compound	symmetry	system	functional	remark	result	expt.
ClF₅Ge₂	No. 107	-	PBEsol	-	harmonic mean of the directional hole effective masses 1.149 m0	-
Cu₂I₆Te	No. 148	-	rVV10	doubtful	harmonic mean of the directional hole effective masses 0.484 m0	-
AlMg₂NbO₆	No. 146	-	PBEsol	-	harmonic mean of the directional hole effective masses 1.631 m0	-
HfNb₂O₁₀W	No. 99	-	r²SCAN	doubtful	harmonic mean of the directional hole effective masses 0.599 m0	-
FLaTe	No. 187	-	r²SCAN	-	harmonic mean of the directional hole effective masses 0.413 m0; energy per atom referenced to the P63/mmc structure -9.36 meV/atom	-
Cd₂Mg₂S₃Se₃Zn₂	No. 1	-	r2SCAN+D3(BJ)	-	harmonic mean of the directional hole effective masses 0.430 m0	-
Ca₂KO₅Ta	No. 71	-	HSE06	doubtful	harmonic mean of the directional hole effective masses 1.960 m0	-
ILiNi₂O₆	No. 146	-	r²SCAN	doubtful	harmonic mean of the directional hole effective masses 3.145 m0	-
Br₆KPb₂Tl	No. 146	-	r²SCAN	-	harmonic mean of the directional hole effective masses 0.430 m0	-
K2BiIO6	Fm-3m	-	LDA	doubtful	harmonic mean of the directional hole effective masses 0.651 m0	-
Al₃NP₂	No. 44	-	r²SCAN	-	harmonic mean of the directional hole effective masses 0.496 m0	-
half-Heusler titanium cobalt antimonide	No. 216	+1.5% biaxial strain in the (001) plane	LDA	-	harmonic mean of the directional hole effective masses 0.748 m0	unstrained TiCoSb (half-Heusler C1b, F-43m): hole mass = 0.59 m_e (single crystal, light holes, ARPES)
ClCsF₆	No. 166	-	HSE06	doubtful	harmonic mean of the directional hole effective masses 7.366 m0	-
CsCoO2	P4/nmm	-	HISS	not the ground state	harmonic mean of the directional hole effective masses 1.399 m0; G_Hill 18.02 GPa; Hill-averaged Young's modulus 44.80 GPa; elastic modulus C11 85.91 GPa; elastic modulus C12 70.64 GPa; elastic modulus C13 17.72 GPa	-
In3GaAlN5	R3m	-	r2SCAN+D4	-	harmonic mean of the directional hole effective masses 0.237 m0	-
Cu₃LaO₆Y₂	No. 12	-	PBEsol	-	harmonic mean of the directional hole effective masses 1.795 m0; G_Hill 32.19 GPa; Hill-averaged Young's modulus 88.74 GPa; highest Gamma-point phonon wavenumber of the calculated cell 668.7 cm^-1; mixing energy relative to LaCuO₂ and YCuO₂ in the R3̄m structure 8.575 meV/atom; Poisson's ratio (Voigt–Reuss–Hill average) 0.378	-
Cd3Mg2Se2Te3	R3m	-	r²SCAN	-	harmonic mean of the directional hole effective masses 0.370 m0	-
ordered BeZn₀.₅Cd₀.₅Te₂	No. 6	-	LDA	doubtful	harmonic mean of the directional hole effective masses 0.289 m0	-
AsGa₆P₃Sb₂	No. 1	-	LMBJ	doubtful	harmonic mean of the directional hole effective masses 0.209 m0	-
Li2PdH4	I4/mmm	-	PBEsol	-	harmonic mean of the directional hole effective masses 1.116 m0; G_Hill 13.45 GPa; Hill-averaged Young's modulus 35.48 GPa; elastic modulus C11 91.57 GPa; elastic modulus C12 5.90 GPa	-
In2Al2As3Sb	Amm2	-	mBEEF	doubtful: the gap is so narrow that the bands may be inverted	harmonic mean of the directional hole effective masses 0.138 m0	-
AgAs₂Ba₂Li	No. 187	-	r²SCAN	-	harmonic mean of the directional hole effective masses 0.137 m0	-
N₄Si₂SrZn	No. 82	-	PBEsol	-	harmonic mean of the directional hole effective masses 1.691 m0; G_Hill 65.72 GPa; Hill-averaged Young's modulus 171.8 GPa; elastic modulus C11 289.7 GPa; elastic modulus C12 93.80 GPa	-
Ga4AlAs5	Imm2	-	r²SCAN	-	harmonic mean of the directional hole effective masses 0.151 m0	-
AgCuGa₂S₂Te₂	No. 5	-	r²SCAN	-	harmonic mean of the directional hole effective masses 0.251 m0; highest Gamma-point phonon wavenumber of the calculated cell 314.6 cm^-1	-
ordered Cs₁.₅Li₀.₅Mo₀.₅W₀.₅O₄	No. 156	-	AM05	doubtful	harmonic mean of the directional hole effective masses 6.364 m0	-
O₁₂PbSn₇	No. 1	-	r²SCAN	-	harmonic mean of the directional hole effective masses 1.225 m0; highest Gamma-point phonon wavenumber of the calculated cell 634.1 cm^-1; mixing energy relative to Pb₂O₃ and Sn₂O₃ in the P21/c structure 67.71 meV/atom	-
ordered Mg₀.₅Cd₀.₂₅Zn₀.₂₅Se	No. 160	-	MGGAC	-	harmonic mean of the directional hole effective masses 0.647 m0	-
BeHPSr	No. 156	-	r²SCAN	-	harmonic mean of the directional hole effective masses 0.790 m0	-
Al₃GaGeSb₂Te	No. 8	-	r²SCAN	-	harmonic mean of the directional hole effective masses 0.200 m0; highest Gamma-point phonon wavenumber of the calculated cell 357.3 cm^-1; mixing energy relative to Ga₄GeSb₂Te and Al₄GeSb₂Te in the I4̄2m structure 1.450 meV/atom	-
CaPS3	R-3	-	rVV10	-	harmonic mean of the directional hole effective masses 1.480 m0; G_Hill 14.94 GPa; Hill-averaged Young's modulus 37.75 GPa; elastic modulus C11 73.99 GPa; elastic modulus C12 25.08 GPa; elastic modulus C13 10.12 GPa	-
CaH₆IrRb	No. 216	-	LDA	-	harmonic mean of the directional hole effective masses 6.186 m0; G_Hill 11.63 GPa; Hill-averaged Young's modulus 31.92 GPa; elastic modulus C11 70.90 GPa; elastic modulus C12 27.28 GPa	-